DFT results

When orthorhombic plutonium monosilicide [Pnma] is calculated with r²SCAN, the largest atom-resolved magnetic moment is 5.08 μ_B, the magnetization is 1.54 T, the magnitude of the spin polarisation of the Fermi-level density of states is 47 % and the E(lowest non-FM order) − E(FM) is 57 meV per magnetic atom. In the lab, PuSi (Pnma) shows a saturation moment per atom of 0.165 μB (saturation magnetisation).
When monoclinic Ge8VAs7Te20 [Cm] is calculated with r²SCAN+rVV10 (remark: the magnetic order is undecided), the largest atom-resolved magnetic moment is 2.28 μ_B, the magnetization is 0.02 T, the magnitude of the spin polarisation of the Fermi-level density of states is 74 % and the E(lowest non-FM order) − E(FM) is 5 meV per magnetic atom.
When Fe2Co3Ga [P-3m1] is calculated with r²SCAN, the largest atom-resolved magnetic moment is 3.04 μ_B, the magnetization is 1.71 T, the magnitude of the spin polarisation of the Fermi-level density of states is 68 % and the E(lowest non-FM order) − E(FM) is 107 meV per magnetic atom.
We ran r²SCAN+rVV10 on cubic Nb3Ni [Fm-3m] and found that its largest atom-resolved magnetic moment is 0.51 μ_B, its magnetization is 0.00 T, its magnitude of the spin polarisation of the Fermi-level density of states is 0.00 % and its E(lowest non-FM order) − E(FM) is -22 meV per magnetic atom.
We ran r²SCAN on Lu8CoGe3O20 [P1] and found that its largest atom-resolved magnetic moment is 2.95 μ_B, its magnetization is 0.00 T and its E(lowest non-FM order) − E(FM) is -3 meV per magnetic atom.
When cubic Sr8Ga7 [P213] is calculated with r²SCAN (remark: the magnetic order is undecided), the largest atom-resolved magnetic moment is 0.08 μ_B, the magnetization is 0.07 T and the magnitude of the spin polarisation of the Fermi-level density of states is 1 %.
When orthorhombic NaRu2O4 [Pnma] is calculated with r²SCAN, the largest atom-resolved magnetic moment is 0.80 μ_B, the magnetization is 0.00 T, the magnitude of the spin polarisation of the Fermi-level density of states is 0.00 % and the E(lowest non-FM order) − E(FM) is -10 meV per magnetic atom.
When tetragonal Ba3Sn2 [P4/mbm] is calculated with r²SCAN+rVV10 (remark: the magnetic order is undecided), the largest atom-resolved magnetic moment is 0.08 μ_B, the magnetization is 0.02 T and the magnitude of the spin polarisation of the Fermi-level density of states is 28 %.